Simulation summary

Task: estimate the revTPSS result for the (0 0 1) W2MoSiGe5 surface (C2, no. 5) (thickness t = 20.2 Å) (remark: doubtful: it includes the strain energy of another functional's geometry).
Answer: γ_surf 1.52 J m-2

Q: What does DFT (PBEsol) give for the (11-20) surface of CsInO2 (P63/mmc) (8.5 Å film)?
A: The average nearest-neighbor distance is 2.311 Å, the film thickness measured between the outermost atomic centers is 8.437 Å and the shortest interatomic distance d_min is 2.048 Å.

Q: What does DFT (LDA) give for a substitutional S impurity at the As site (next to 3 Al and 1 Ga) in ordered Ga0.5Al0.5As (Pmn2_1, no. 31) (substitution level 1/16)?
A: The calculated largest gap near EF is 0.871 eV and the calculated energy gap between occupied and unoccupied states is 0.000 eV.

Q: What does DFT (PBE) give for a substitutional Ge impurity at the Si site in SrSi2 (P4_332, no. 212) (substitution level 1/16) (remark: doubtful: it includes the strain energy of another functional's geometry)?
A: The energy of substitution is -0.05 eV.

Task: estimate the rVV10 result for N substituting for O (site 1 of 12) in WRe3O12 (Pmm2) (4.17% N).
Answer: a 3.782 Å, b-axis length 3.793 Å, cell length c 14.05 Å, average distance from the dopant site to its nearest neighbor 1.703 Å and relative variation of the volume per atom 0.045 %

Q: What does AM05 give for the (0 1 0) NbW2Mo2 surface (Fmm2, no. 42) (thickness t = 6.7 Å) (remark: doubtful: it includes the strain energy of another functional's geometry)?
A: The γ_surf is 3.43 J m-2.

Q: What does DFT (PBEsol) give for the (11-20) NaLuS2 surface (R-3m, no. 166) (thickness t = 3.9 Å)?
A: The calculated lowest direct bandgap is 3.029 eV.

Task: estimate the rVV10 result for an atomically thin sheet of In2GaSe4 (P3m1, no. 156) (number of layers: 1) (remark: doubtful).
Answer: workfunction 4.31 eV

Task: estimate the DFT (r2SCAN) result for Ti3NbC4 (Pm-3m).
Answer: Debye temperature from elastic wave velocities 899.0 K

Task: estimate the PET-OMat-S (machine-learned potential) result for Zr substituting for Th in ThAu (Cmcm) (1 in 12).
Answer: energy of substitution 0.50 eV

Task: estimate the r2SCAN+D3(BJ)-ATM result for a neutral missing W atom (site 1 of 2) in ordered Mo0.25W0.75S2 (Imm2, no. 44) (relative to the pure elements, supercell of 24 atoms) (remark: doubtful: it includes the strain energy of another functional's geometry).
Answer: ΔEf 6.84 eV

Task: estimate the HSE06@PBE result for the (10-10) cinnabar-type HgSe surface (thickness t = 6.2 Å).
Answer: EA 4.30 eV

Task: estimate the DFT (r2SCAN) result for Hf3Si2 (P4/mbm, no. 127).
Answer: a 6.991 Å, cell length c 3.659 Å, density 10.99 g/cm^3, average nearest-neighbor distance 2.618 Å and shortest interatomic distance d_min 2.445 Å
As measured, Hf3Si2 (P4/mbm) has a = 6.988, c = 3.675 Å (X-ray diffraction) and a density of 10.92 g/cm³ (U3Si2 type).

Task: estimate the DFT (LDA) result for the (001) surface of KSbSe2 (P2/c) (18.8 Å film) (remark: doubtful: it includes the strain energy of another functional's geometry).
Answer: γ_surf 0.23 J m-2

Q: What does DFT (PBEsol) give for the (010) surface of WRuO4 (Cmmm) (13.7 Å film)?
A: The workfunction is 5.34 eV.

Q: What does DFT (PBEsol) give for MgCd2Zn2HgO6 (Cm, no. 8)?
A: The density is 6.692 g/cm^3, the average nearest-neighbor distance is 2.042 Å, the a is 12.35 Å, the b-axis length is 3.378 Å, the cell length c is 8.258 Å and the ∠(a, c) of the conventional cell is 102.9 degrees.

Q: What does DFT (PBEsol) give for the (11-20) N-phase NaNbO3 surface (thickness t = 8.2 Å)?
A: The ionization potential (IP) is 7.14 eV.

Q: What does SevenNet-l3i5 (machine-learned potential) give for a substitutional Mg impurity at the Sb site in AsSbSe3 (Pnma, no. 62) (substitution level 1/8) (remark: doubtful: it includes the strain energy of another functional's geometry)?
A: The energy of substitution is -1.51 eV.

Q: What does r2SCAN+D3(BJ) give for the (11-20) ordered Ge2.5Si0.5C surface (P3m1, no. 156) (thickness t = 9.0 Å) (remark: doubtful: it includes the strain energy of another functional's geometry)?
A: The γ_surf is 0.84 J m-2.

Task: estimate the DFT (LDA) result for a neutral Ni-on-Ag antisite in RuNi2AgAl4 (P4/mmm) (32-atom cell, from the pure elements).
Answer: ΔEf -1.35 eV

Task: estimate the revTPSS result for a neutral missing Ru atom in B2 TiRu (Ti-rich limit, 32-atom supercell) (remark: doubtful: it includes the strain energy of another functional's geometry).
Answer: ΔEf 1.68 eV

Q: What does PW91 give for the (10-10) LiGaS2 surface (P-3m1, no. 164) (thickness t = 9.2 Å)?
A: The ionization potential (IP) is 6.29 eV.

Task: estimate the LAK result for a substitutional Bi impurity at the Ir site (site 1 of 2) in WIr3O8 (Immm, no. 71) (substitution level 1/6).
Answer: N(E) within ~0.4 eV of EF 0.366 states/eV per atom

Q: What does DFT (r2SCAN) give for the (0 1 0) ordered Ge0.5SiSn0.5C surface (Cm, no. 8) (thickness t = 5.2 Å)?
A: The workfunction is 5.12 eV.